{"formula": "LaLuSe3", "sg": "Cmcm", "xc": "r2SCAN+rVV10", "ionisation energy of a hydrogen-like donor [meV]": 30.2, "effective Bohr radius of a hydrogenic donor [angstrom]": 13.4, "static relative permittivity ε_r screening a point charge": 17.8}
{"formula": "Al8Mg4Bi2Te13", "sg": "I-4", "xc": "r2SCAN+rVV10", "magnetization M [μB/atom]": 0.0}
{"formula": "Ti2Pd10AgAu5In2", "sg": "C2/m", "xc": "r²SCAN", "average volume per atom [A^3/atom]": 16}
{"formula": "Co8Nb5Ti3Li3Si8", "sg": "Amm2", "xc": "r²SCAN", "magnetization M [μB/atom]": 0.0}
{"formula": "Al3Pd17Fe10", "sg": "Cmmm", "xc": "r²SCAN", "maximum local magnetic moment [Bohr magnetons]": 3.39, "μ_0M [T]": 1.00, "unsigned degree of spin polarisation at E_F [%]": 52, "magnetic energy difference ΔE = E_other − E_FM (lowest-energy other order) [meV per magnetic atom]": 7}
{"formula": "Yb6Nb34C39", "sg": "I4/m", "xc": "r²SCAN", "formation enthalpy [eV atom⁻¹]": -0.6}
{"formula": "Li3YN2", "sg": "P-3m1", "xc": "r²SCAN", "bulk modulus K [GPa]": 115}
{"formula": "PdBaSi", "sg": "P213", "case": "(100) face", "xc": "GGA-PBEsol", "electron work function [eV]": 3.0}
{"formula": "HgBaSe2", "sg": "Cmc21", "experimental value": "HgBaSe2 (Pmc21): volume = 30.76 Å³/atom (153 K, diffraction)", "xc": "r²SCAN", "average volume per atom [A^3/atom]": 33}
{"formula": "CaY4GaS4", "sg": "I4/m", "case": "(001) surface", "xc": "r²SCAN", "E_ad (intact NH3, r2SCAN) [eV]": -0.96}
{"formula": "Mn7Ge4", "sg": "Cm", "xc": "r²SCAN", "formation enthalpy [eV atom⁻¹]": -0.1}
{"formula": "Pb2Pt3Pd3Si", "sg": "P-62m", "xc": "r²SCAN", "bulk modulus K [GPa]": 142}